Compound & Symmetry & Functional & Remark & Result & expt. \\
\hline
Fe2GaAl & Pmmm & r2SCAN & - & largest atomic moment 2.57 μB; magnetisation 0.00 T; size of the spin polarisation at Fermi level 0.00 %; lead of parallel spins over the best other order -31 meV per magnetic atom & - \\
Ni4PdPt & Pmm2 & r2SCAN & - & largest atomic moment 0.95 μB; magnetisation 0.65 T; size of the spin polarisation at Fermi level 77 %; lead of parallel spins over the best other order 20 meV per magnetic atom & - \\
SrFe2SiO5 & P21/m & r2SCAN+U & the magnetic order is undecided & largest atomic moment 3.53 μB; magnetisation 0.10 T; lead of parallel spins over the best other order -31 meV per magnetic atom & - \\
Mn3Sb2 & P42/mcm & r2SCAN & - & largest atomic moment 4.18 μB; magnetisation 0.00 T; lead of parallel spins over the best other order -315.2 meV per magnetic atom & - \\
Li2VMo3N6 & Cm & PBEsol & - & largest atomic moment 0.77 μB; magnetisation 0.11 T; size of the spin polarisation at Fermi level 98 %; lead of parallel spins over the best other order 15 meV per magnetic atom & - \\
CuGa3O6 & Cm & r2SCAN & - & largest atomic moment 1.04 μB; magnetisation 0.00 T; lead of parallel spins over the best other order -6 meV per magnetic atom & - \\
YCoMnF7 & Pnma & r2SCAN+U & - & largest atomic moment 4.33 μB; magnetisation 0.18 T; lead of parallel spins over the best other order -9 meV per magnetic atom & - \\
MnGeO3 ilmenite & - & r2SCAN+U & - & largest atomic moment 4.16 μB; magnetisation 0.00 T; lead of parallel spins over the best other order -41 meV per magnetic atom & ordered moment 4.6 μB (for Mn, at 4.2 K, by neutron diffraction, on a powder) \\
Ti2Fe2Co2SnGe & P-4m2 & r2SCAN & - & largest atomic moment 1.63 μB; magnetisation 0.00 T; size of the spin polarisation at Fermi level 0.00 %; lead of parallel spins over the best other order -87 meV per magnetic atom & - \\
Ni2·H2O & Cmm2 & r2SCAN+rVV10 & the magnetic order is undecided & largest atomic moment 0.90 μB; magnetisation 0.42 T; size of the spin polarisation at Fermi level 75 %; lead of parallel spins over the best other order 0.0 meV per magnetic atom & - \\
Ba2NiSeO6 & P63mc & HSE06 & - & largest atomic moment 1.68 μB; magnetisation 0.00 T & - \\
FeCoAl3 & R3m & r2SCAN & - & largest atomic moment 1.67 μB; magnetisation 0.44 T; size of the spin polarisation at Fermi level 13 %; lead of parallel spins over the best other order 19 meV per magnetic atom & - \\
MgNpRuO6 & Pmmn & r2SCAN & the magnetic order is undecided & largest atomic moment 1.16 μB; magnetisation 0.06 T; size of the spin polarisation at Fermi level 47 % & - \\
Mg6IrO8 & Fm-3m & r2SCAN & the magnetic order is undecided & largest atomic moment 0.50 μB; magnetisation 0.08 T; size of the spin polarisation at Fermi level 100 %; lead of parallel spins over the best other order 2.1 meV per magnetic atom & - \\
Ca3LaNi2Co2N4 & Cmm2 & r2SCAN & - & largest atomic moment 1.41 μB; magnetisation 0.07 T; size of the spin polarisation at Fermi level 76 %; lead of parallel spins over the best other order -217 meV per magnetic atom & - \\
Co3RhSi2 & R-3m & r2SCAN & the magnetic order is undecided & largest atomic moment 1.94 μB; magnetisation 0.00 T; size of the spin polarisation at Fermi level 0.00 %; lead of parallel spins over the best other order -1 meV per magnetic atom & - \\